DFT results

According to DFT-HSE06, Au₃K₄I (R-3m) has a calculated minimum direct band gap of 2.34 eV.
According to DFT-r2SCAN, PdCuTeSe₃ (Pc) has a total magnetic moment per atom of 0.00 μB/atom.
At the DFT-r2SCAN level, FeTiAs (P-62m) shows a volumetric mass density of 7.11 g cm⁻³, a formation energy with respect to competing phases of 28 meV per atom, a crystal binding energy relative to isolated atoms of 4.75 eV atom⁻¹ and a Fermi-level density of states of 0.48 per eV per atom.
At the DFT-r2SCAN level, Hf₃MnN₄ (Pm-3m) shows a ΔH_f of -1.64 eV atom⁻¹.
According to DFT-HSE06, SrN (C2/m) has a calculated E_g of 0.99 eV.
According to DFT-r2SCAN, Pd₃Mg₂Y (P-3m1) has a total magnetic moment per atom of 0.00 μB/atom.
According to DFT-r2SCAN, GaIr₄W₂V (Pmm2) has a volumetric mass density of 17.99 g cm⁻³, a formation energy with respect to competing phases of 101 meV per atom, a crystal binding energy relative to isolated atoms of 6.82 eV atom⁻¹ and a Fermi-level density of states of 0.68 per eV per atom.
At the r2SCAN+rVV10 level, RbBr2F (P4/mmm) shows a total magnetic moment per atom of 0.00 μB/atom.
At the DFT-PBE level, FeRbSiO₄ (Cm) shows a total magnetic moment per atom of 0.00 μB/atom.
According to DFT-r2SCAN, SnGaGd₆ (Fm-3m) has a volumetric mass density of 8.38 g cm⁻³, a formation energy with respect to competing phases of 32 meV per atom, a crystal binding energy relative to isolated atoms of 4.20 eV atom⁻¹ and a Fermi-level density of states of 0.58 per eV per atom.
At the DFT-r2SCAN level, Sn₄RuSr (I4/mcm) shows an atomic volume of 26.8 Å3/atom.
According to DFT-HSE06, BeCa₂F₆ (C2) has a ΔH_f of -3.82 eV atom⁻¹.
According to DFT-PBE, ZnV₂C MAX phase has a ΔH_f of -0.38 eV atom⁻¹.
According to DFT-r2SCAN, AgCuSiS3 (Cc) has a high-frequency dielectric constant ε_∞ (r2SCAN) of 7.00.
According to DFT-r2SCAN, Be₂Co₄NbSi₂ (I4/mmm) has a total magnetic moment per atom of 0.00 μB/atom.
According to DFT-r2SCAN, Cs₄I₃Cl (P4/mmm) has a volumetric mass density of 4.32 g cm⁻³, a formation energy with respect to competing phases of 17 meV per atom and a crystal binding energy relative to isolated atoms of 2.85 eV atom⁻¹.
According to DFT-r2SCAN, TaLa₂CaSb₅ (Cmcm) has a ΔH_f of -0.93 eV atom⁻¹.
Experiment gives MnYO3 (Pnma) an ordered moment of 3.89 μB (for Mn, the amplitude of a sinusoidal modulation, at 1.7 K, by neutron diffraction, on a polycrystal). Experiment gives MnYO3 (hexagonal, P63cm) a saturation moment per atom of 0.04 μB (in a saturating field, average per Mn over oxygen-deficient strained film on Al2O3 with coexisting ferromagnetic and antiferromagnetic regions, SQUID magnetometry). At the r2SCAN+U level, orthorhombic MnYO₃ shows a maximum atomic magnetic moment μ_max of 3.35 μB, a magnetisation μ_0M of 0.82 T and an energy change from FM to the most stable non-FM ordering of 4.5 meV per magnetic atom.
At the r2SCAN+rVV10 level, AcLaCl₆ (P2₁/m) shows an atomic volume of 27.5 Å3/atom.
According to DFT-r2SCAN, Hg₃Eu (P6₃/mmc) has a volumetric mass density of 11.85 g cm⁻³, a formation energy with respect to competing phases of 47 meV per atom, a crystal binding energy relative to isolated atoms of 1.32 eV atom⁻¹ and a Fermi-level density of states of 0.49 per eV per atom.
At the DFT-r2SCAN level, Lu2Ti2O5Se2 (I4/mmm) shows a ΔH_f of -3.06 eV atom⁻¹.
According to r2SCAN+U, Nb₂MnSr₃O₉ (P-3m1) has a calculated E_g of 1.45 eV.
According to r2SCAN+rVV10, ScHfBe4C4 (P-3m1) has a volumetric mass density of 5.60 g cm⁻³, a crystal binding energy relative to isolated atoms of 6.20 eV atom⁻¹ and a Fermi-level density of states of 0.205 per eV per atom.
At the DFT-PBEsol level, Be₅LiH₁₁ (C222₁) shows a total magnetic moment per atom of 0.00 μB/atom.
According to DFT-PBE, MnY₂Te₄ (Fd-3m) has a volumetric mass density of 5.12 g cm⁻³, a formation energy with respect to competing phases of 38 meV per atom and a crystal binding energy relative to isolated atoms of 4.17 eV atom⁻¹.
According to DFT-PBE, CrCsBr₄ (C2/c) has a volumetric mass density of 3.03 g cm⁻³, a formation energy with respect to competing phases of 48 meV per atom and a crystal binding energy relative to isolated atoms of 2.86 eV atom⁻¹.
At the DFT-r2SCAN level, ZnCdCa (Imm2) shows a ΔH_f of -0.33 eV atom⁻¹.
According to r2SCAN+U+rVV10, KMnO2 (Pmn21) has an atomic volume of 13.1 Å3/atom.
According to DFT-r2SCAN, Zn₂MnSr₂Sb₂O₂ (I4/mmm) has a ΔH_f of -1.43 eV atom⁻¹.
At the DFT-r2SCAN level, Th₂EuAs₂ (Pnma) shows a ΔH_f of -1.13 eV atom⁻¹.
At the PBE+U level, VTiO₃ (R3c) shows a ΔH_f of -2.92 eV atom⁻¹.
At the DFT-r2SCAN level, Heusler AlFeNi₂ shows a modulus of rigidity of 42 GPa and a tensile modulus of 116 GPa.